Calculated properties

Al1 Si1 Zn2 [Fm-3m], at a pressure of 12 GPa
functional: DFT-PBEsol
calculated bandgap energy: 0.00 eV

Sb2 Te3, ultrathin sheet
functional: DFT-r2SCAN
calculated bandgap energy: 0.87 eV

2H-ZnS
functional: HSE06@PBE
calculated bandgap energy: 3.46 eV
experiment: band gap 3.91 eV (2H, 2 K, gap at Gamma)

Hg1 S1 Se1 Zn1 [P3m1], (10-10) biaxial strain, ε = -2.4%
functional: DFT-PBEsol
calculated bandgap energy: 0.00 eV

Ge4 S1 Se3 [Pm]
functional: GW (G₀W₀@PBE)
calculated bandgap energy: 1.05 eV
experiment: GeS0.25Se0.75 (alloy, Pnma): band gap 1.27 eV (nanostructure, diffuse reflectance)

Ge3 Pb1 [C2/m]
functional: DFT (LDA)
calculated bandgap energy: 0.00 eV

In1 N2 Sc1 [Pmm2]
functional: SCAN
calculated bandgap energy: 1.80 eV

Zn2HfSnO6 [R3], -0.8% biaxial strain in the (11-20) plane
functional: PBE0@PBE
calculated bandgap energy: 5.37 eV

Ba1 Mn1 Sb2 [I4/mmm], at a pressure of 1.5 GPa
functional: DFT-PBE
calculated bandgap energy: 0.00 eV

NiSi [Pmmn]
functional: LAK
calculated bandgap energy: 0.00 eV
experiment: NiSi (Pnma): band gap 0 eV (a metal, no gap)

GeBiInSe4 [I-4m2]
functional: DFT-HSE06
calculated bandgap energy: 0.00 eV

β-InSe [P63/mmc], at a pressure of 1.5 GPa
functional: DFT-HSE06
calculated bandgap energy: 1.14 eV
experiment: InSe (P63/mmc) at ambient pressure: band gap 1.34 eV (12 K, photoluminescence)

Mo1 O8 Sr2 W1 [I-4], cell parameters taken from Ba2MoWO8
functional: HSE06@PBE
calculated bandgap energy: 5.78 eV

Ni2GeSi [Pmn21], +2% biaxial strain in the (010) plane
functional: optB88-vdW
calculated bandgap energy: 0.00 eV

argutite (GeO2)
functional: GW (G₀W₀@PBE)
calculated bandgap energy: 3.63 eV
experiment: band gap 4.68 eV (rutile, 10 K, optical absorption)

Al1 In1 P1 Sb1 [P-4m2], uniaxial strain ε = -1% along [100]
functional: B3PW91
calculated bandgap energy: 1.22 eV

O3 Pb1 Sn1 [P4mm]
functional: DFT-HSE06
calculated bandgap energy: 2.02 eV
experiment: O3 Pb1 Sn1 (Fd-3m): band gap 2.8 eV (powder, UV-vis diffuse reflectance)

Mo2 Ni1 W1 [Cmm2], uniaxial strain ε = +0.8% along [100]
functional: DFT-r2SCAN
calculated bandgap energy: 0.00 eV

Bi1 O4 Ta1 [Cmmm]
functional: HSEsol
calculated bandgap energy: 2.80 eV
experiment: Bi1 O4 Ta1 (phase not stated): band gap 2.6 eV

O6 Pb2 Ti1 Zr1 [P21/c]
functional: DFT-HSE06
calculated bandgap energy: 2.48 eV

Ge1 Pb4 Se1 Te4 [R3m]
functional: DFT-PBE
calculated bandgap energy: 0.32 eV

zincblende GaN, +2.25% [001] uniaxial strain, lateral dimensions fixed
functional: GW (G₀W₀@PBE)
calculated bandgap energy: 2.18 eV
experiment: unstrained GaN (cubic, F-43m): band gap 3.23 eV (300 K)

Cs2AgBiCl6 double perovskite [Fm-3m]
functional: DFT-HSE06
calculated bandgap energy: 2.92 eV
experiment: band gap 2.77 eV (double perovskite)

hexagonal LiO [P63/mmc], +1.6% uniaxial strain along [11-20], other dimensions held
functional: PBE+D3(BJ)
calculated bandgap energy: 2.06 eV
experiment: unstrained LiO (P63/mmc): optical gap 3.0 eV (powder, 295 K, UV/Vis diffuse reflectance)

Ca1 Hg1 O1 S1 [P63mc], (0001) biaxial strain, ε = +0.8%
functional: HSE06@PBE
calculated bandgap energy: 1.79 eV

Ce1 Si1 [Pnma], -3% [010] uniaxial strain, lateral dimensions fixed
functional: DFT-PBE
calculated bandgap energy: 0.00 eV
experiment: unstrained Ce1 Si1 (FeB type, Pnma): band gap 0 eV (a metal, no gap)

Be1 C1 O1 Si1 [I212121]
functional: HSE06@PBE
calculated bandgap energy: 2.39 eV

Ga2 S4 Zn1 [Ama2]
functional: DFT-PBEsol
calculated bandgap energy: 1.47 eV

B1 Be2 F2 Na1 O3 [R32]
functional: HSE06@PBE
calculated bandgap energy: 7.39 eV

O1 S3 Tl2 Y2 [Pm], (001) in-plane biaxial strain of +2%, no out-of-plane cell relaxation
functional: HSE06@PBE
calculated bandgap energy: 2.01 eV

C6 Si5 Sn1 [P3m1], -4.5% [0001] uniaxial strain, lateral dimensions fixed
functional: GFN1-xTB (tight binding)
calculated bandgap energy: 2.03 eV

Ag2PdSn [Pm]
functional: DFT-PBE
calculated bandgap energy: 0.00 eV